formula  space group  system  functional  volume [A^3/atom]  lab value
Pt6Te3Se  R3  -  r2SCAN  20.7  -
Sr2Al3  Fdd2  -  HSE06  28.0  -
Ga5As2Sb3  R3m  -  HSE06  26.5  -
Ti5Cr  Cmmm  -  vdW-DF3-opt1  15.6  -
ScTiIr2  Cmmm  -  rev-vdW-DF2  15.6  -
CaAg2In  Fm-3m  at 6 GPa  rSCAN  19.9  -
BiSBr  P3m1  -  r2SCAN+rVV10  29.8  BiSBr (Pnma): volume 26.00 Å³/atom (diffraction)
YHSe2  Pmn2_1  -  MACE-MPA-0+D3(BJ) (machine-learned potential)  23.6  -
D022 TaAl3  I4/mmm  -  optB86b-vdW  15.8  volume 15.75 Å³/atom (293 K, diffraction)
HfTaPt10  C2/m  -2% biaxial strain in the (001) plane  CHGNet 0.3.0 (machine-learned potential)  16.0  -
Ca2InSbO6  C2/m  -  r2SCAN  12.6  -
TaNb3AsSb3  Pmm2  -  PET-OMat-S (machine-learned potential)  20.7  -
tellurium disulfide  R-3m  -3% biaxial strain in the (0001) plane  rVV10  24.8  -
ZrTi4VN6  P3m1  -  HSE12  9.5  -
CaSn2Se2S  Amm2  -  r2SCAN  26.2  -
CoAl  Pmmn  -  PBEsol  11.8  -